Calculated properties

formula, symmetry, case, method, remark, result, experimental value
M'-type yttrium orthotantalate, -, "neutral O vacancy (VO) (4-fold site), 24-atom simulation cell", HSE06 hybrid DFT, -, computed width of the largest electronic gap close to EF 2.803 eV; computed energy gap between occupied and unoccupied states 2.176 eV, "undoped YTaO4 (P2/c): band gap = 5.1 eV (powder, absorption edge and luminescence excitation)"
W₃MoSe₈, "P-6m2, #187", -, HSE06@PBE, -, computed width of the largest electronic gap close to EF 1.382 eV; computed energy gap between occupied and unoccupied states 1.382 eV, -
half-Heusler niobium iron antimonide, -, "neutral Fe vacancy (VFe), 24-atom simulation cell", PW91, "doubtful: the moment doesn't fit the electron count, so bands are partly filled on this k-mesh", computed width of the largest electronic gap close to EF 0.490 eV; computed energy gap between occupied and unoccupied states 0.000 eV, undoped NbFeSb (F-43m): band gap = 0.41 eV (room-temperature FTIR reflectance)
LaY₃O₆, "P3m1, #156", -, DFT (PBE), -, computed width of the largest electronic gap close to EF 3.993 eV; computed energy gap between occupied and unoccupied states 3.993 eV, -
In₃P₂As, "Imm2, #44", "Si atom occupying an As lattice site (SiAs), doped with 11.1% silicon", r2SCAN meta-GGA, -, computed width of the largest electronic gap close to EF 0.552 eV; computed energy gap between occupied and unoccupied states 0.000 eV, -
hexagonal dilithium peroxide, "P6₃/mmc, #194", "F atom occupying an O lattice site (FO), 1/16 substitution", HSEsol, -, computed width of the largest electronic gap close to EF 3.467 eV; computed energy gap between occupied and unoccupied states 0.486 eV; total magnetic moment per cell 1 μ_B; highest spin magnetic moment among all atomic sites 0.642 μ_B, "undoped LiO (P63/mmc): optical gap = 3.0 eV (powder, 295 K, UV/Vis diffuse reflectance)"
Mg₃ZnO₄, "Pm-3m, #221", "neutral O vacancy (VO) (next to 4 Mg and 2 Zn), 32-atom simulation cell", HSE06@PBE, -, computed width of the largest electronic gap close to EF 3.118 eV; computed energy gap between occupied and unoccupied states 3.118 eV, -
Ba₂ZrTiO₆, "Fm-3m, #225", "neutral Zr self-interstitial (Zrᵢ), 30-atom simulation cell", r2SCAN meta-GGA, -, computed width of the largest electronic gap close to EF 2.584 eV; computed energy gap between occupied and unoccupied states 0.000 eV, "undoped Ba2ZrTiO6 (alloy, Pm-3m): band gap = 3.3 eV (diffuse reflectance)"
Pb3S2Se, P-1, "neutral Se-on-Pb antisite (next to 5 S and 1 Se), 36-atom cell", HSE06 hybrid DFT, -, computed width of the largest electronic gap close to EF 0.410 eV, -
chromium(VI) oxide, "Ama2, #40", "N atom occupying an O lattice site (NO) (site 1 of 3), doped with 16.7% nitrogen", TPSS, doubtful, computed width of the largest electronic gap close to EF 0.737 eV, undoped CrO3 (Ama2): band gap = 2.0 eV
Ga2S2Te, I41md, "Zn substituting for Ga, 6.25% Zn", PBEsol0, -, computed width of the largest electronic gap close to EF 2.490 eV; computed energy gap between occupied and unoccupied states 0.984 eV; total magnetic moment per cell 1 μ_B; highest spin magnetic moment among all atomic sites 0.338 μ_B, -
Zn₂STe, "R3m, #160", "neutral S self-interstitial (Sᵢ), 28-atom simulation cell", GLLB-SC, -, computed width of the largest electronic gap close to EF 1.444 eV; computed energy gap between occupied and unoccupied states 1.444 eV, undoped ZnS0.5Te0.5 (alloy): band gap = 2.36 eV